First-principles data

[LDA] TiS₂ (titanium disulfide) (P-3m1) (remark: without LO-TO splitting): top zone-centre optical mode = 394 1/cm
[MACE-MPA-0 (machine-learned potential)] GePt₂SiTi₂ (Pmn2₁) (remark: without LO-TO splitting): top zone-centre optical mode = 363 1/cm
[PBE] MgZnO2 (P3m1), -3% uniaxial strain along [0001] (remark: without LO-TO splitting): top zone-centre optical mode = 518 1/cm
[MACE-MPA-0+D3(BJ) (machine-learned potential)] LuO₈Ta₂Y (P2) (remark: without LO-TO splitting): top zone-centre optical mode = 792 1/cm
[PBE+D3(BJ)] ZrCl₄ (zirconium tetrachloride) (P2/c) (remark: without LO-TO splitting): top zone-centre optical mode = 396 1/cm
[PET-OMat-S (machine-learned potential)] B₂C₂InMg (Pmm2) (remark: without LO-TO splitting): top zone-centre optical mode = 1222 1/cm
[SevenNet-0 (machine-learned potential)] SrMgFeH6 (F-43m), on the lattice of BaMgFeH6 (remark: without LO-TO splitting): top zone-centre optical mode = 1862 1/cm
[r2SCAN] t-zirconia (remark: without LO-TO splitting): top zone-centre optical mode = 647 1/cm; vs measured: highest zone-centre phonon 648 cm⁻¹ (tetragonal, powder, Raman spectroscopy)
[PBE] wurtzite cadmium telluride (remark: without LO-TO splitting): top zone-centre optical mode = 135 1/cm; vs measured: CdTe (F-43m): highest zone-centre phonon 141 cm⁻¹ (Raman scattering)
[PBEsol] Al₅As₄Sb (I-4m2), -1% biaxial strain parallel to (001) (remark: without LO-TO splitting): top zone-centre optical mode = 380 1/cm
[r2SCAN] GeMgO₆Ti₂ (R3) (remark: without LO-TO splitting): top zone-centre optical mode = 737 1/cm
[PBEsol] AsSiW (P4/nmm) (remark: without LO-TO splitting): top zone-centre optical mode = 453 1/cm
[PET-OMat-S (machine-learned potential)] InN₄ScY₂ (R3m) (remark: without LO-TO splitting): top zone-centre optical mode = 578 1/cm
[PET-OMAD-S (machine-learned potential)] C₅HfSi₄ (P3m1) (remark: without LO-TO splitting): top zone-centre optical mode = 913 1/cm
[PBE+D3(BJ)] BCl₄Na (Cmcm) (remark: without LO-TO splitting): top zone-centre optical mode = 686 1/cm
[PET-OMat-S+D3(BJ) (machine-learned potential)] wurtzite ZnTe (P63mc) (remark: without LO-TO splitting): top zone-centre optical mode = 185 1/cm; vs measured: ZnTe (zinc blende, F-43m): highest zone-centre phonon 177 cm⁻¹ (single crystal, 300 K, off-resonance Raman)